crystal	space group	system	experiment	theory	remark	energy of formation [eV per atom]
SrBiS2F	P4/nmm, no. 129	-	-	LDA	doubtful: it includes the strain energy of another functional's geometry	-2.0
CoCrS2Br2	Pmm2	sheet, 1 layer	-	r²SCAN	doubtful: it includes the strain energy of another functional's geometry	-0.8
RbLuOS	R3m	-	-	MACE-MPA-0 (machine-learned potential)	-	-2.3
NbWMo2S8	Pmm2	-	-	PET-MAD-S 1.6 (machine-learned potential)	doubtful: it includes the strain energy of another functional's geometry	-1.0
Cd3STe2	I-4m2	-	-	GGA-PBEsol	doubtful: it includes the strain energy of another functional's geometry	-0.4
LaSO	Cmce	-	-	SCAN	doubtful: it includes the strain energy of another functional's geometry	-3.0
TiPtSTe3	Pm, no. 6	-	-	PET-MAD-S 1.6 (machine-learned potential)	doubtful: it includes the strain energy of another functional's geometry	-0.7
Sb2Se3	Pnma	-	formation enthalpy -128 kJ/mol (at 298.15 K, by direct synthesis calorimetry)	PET-MAD-S 1.6 (machine-learned potential)	doubtful: it includes the strain energy of another functional's geometry	-0.3
ordered Sn0.125Si0.375Ge0.5	Cm, no. 8	-	-	GGA-PBEsol	-	0.1
LiFe2ZnAs2	Pmma, no. 51	-	-	GGA-PBE	doubtful: it includes the strain energy of another functional's geometry	-0.2
Li4Si3GeO10	P1	-	-	WC	doubtful: it includes the strain energy of another functional's geometry	-2.4
ZrGeO4	Cmmm, no. 65	-	-	GGA-PBE	doubtful: it includes the strain energy of another functional's geometry	-2.4
HfTa2Si6	C222	-	-	GGA-PBEsol	-	-0.6
ordered ZnSn0.25Ge0.25Si0.5N2	P1, no. 1	-	-	WC	-	-0.6
InGa2Sb3	Cm	-	-	GGA-PBEsol	doubtful: it includes the strain energy of another functional's geometry	-0.1
AgCuAl	C2/m, no. 12	-	-	GGA-PBEsol	-	-0.1
MoReS4	C2/m, no. 12	2D slab, 1 layer	-	PBE+D3(BJ)	-	-0.6
ordered K0.5Na0.5LaTi2O6	Imm2, no. 44	-	-	MACE-MPA-0 (machine-learned potential)	-	-3.2
ordered RuGe0.5Si0.5	P4/mmm, no. 123	-	-	GGA-PBEsol	-	-0.5
HfZrV2S3Se5	-	sheet	-	GGA-PBEsol	-	-1.1
TiMoN	Imma, no. 74	-	-	MACE-MPA-0 (machine-learned potential)	-	-0.9
Li5Bi	R32, no. 155	-	-	GGA-PBE	-	-0.3
Mn3Fe3Ge2	Amm2, no. 38	-	-	r²SCAN	doubtful: it includes the strain energy of another functional's geometry	0.0
GaAlAsBi	R3m, no. 160	-	-	LDA	doubtful: it includes the strain energy of another functional's geometry	-0.1